Simulation summary

Ti5Ir in Cmmm; r2SCAN+SOC; heat of formation -0.38 eV per atom
AgBr3Fr4 in Cmmm; r2SCAN+SOC; heat of formation -1.47 eV per atom
Se2Sn in Fdd2; r2SCAN meta-GGA; heat of formation -0.39 eV per atom; vs experimental value: Se2Sn (P-3m1): formation enthalpy -125 kJ/mol (298 K)
BaGa2Te4 in Cccm; r2SCAN meta-GGA; heat of formation -0.95 eV per atom
Hf3RuCd2 in P4/mmm; vdW-DF; heat of formation -0.24 eV per atom
Ca2Mg4STe5 in C2/m; GAM; heat of formation -0.63 eV per atom
AgGaGe5 in P4/mmm; r2SCAN meta-GGA; heat of formation 0.44 eV per atom
AlBiS6Sb2 in R3m; SevenNet-l3i5+D3(BJ) (machine-learned potential); heat of formation -0.54 eV per atom
Au2InPdSb2 in P-4m2; DFT (PBEsol); heat of formation -0.04 eV per atom
TaNb3Cr8 in P-4m2; r2SCAN+rVV10 (remark: doubtful: it includes the strain energy of another functional's geometry); heat of formation 0.13 eV per atom
Sr2HfSe4 in I4/mmm; HSE06 hybrid DFT; heat of formation -1.81 eV per atom
GeSeSnTe in R3m; r2SCAN meta-GGA; heat of formation -0.21 eV per atom
Ag2MnSnSe4 in I-42m; r2SCAN meta-GGA; heat of formation -0.45 eV per atom
Rb2In2SiGe3O12 in P1; DFT (PBEsol); heat of formation -1.91 eV per atom
AlAu5Hf in P4/mmm; DFT (PBEsol); heat of formation -0.33 eV per atom
Ga5P3Sb2 in I-4m2; DFT (PBEsol); heat of formation -0.22 eV per atom
NTi2 in P-31m; r2SCAN meta-GGA; heat of formation -1.40 eV per atom; vs experimental value: NTi2 (P42/mnm): formation enthalpy -397.4 kJ/mol (handbook value quoted as experimental)
L10 CoPd; MACE-MPA-0 (machine-learned potential) (remark: not the ground state); heat of formation 0.17 eV per atom
Ag8BaLa2Sr in Immm; r2SCAN+SOC (remark: doubtful: it includes the strain energy of another functional's geometry); heat of formation -0.28 eV per atom
ZrNbSiC in P63mc; DFT-LDA; heat of formation -0.76 eV per atom
CrHf5 in P4/mmm; OFR2 (remark: doubtful: it includes the strain energy of another functional's geometry); heat of formation 0.09 eV per atom
MoRuTiV in F-43m; DFT (PBEsol); heat of formation -0.35 eV per atom
In2Al4N3P3 in P3m1; DFT (PBEsol); heat of formation -0.41 eV per atom
HfN2Y in R-3m; r2SCAN meta-GGA; heat of formation -1.99 eV per atom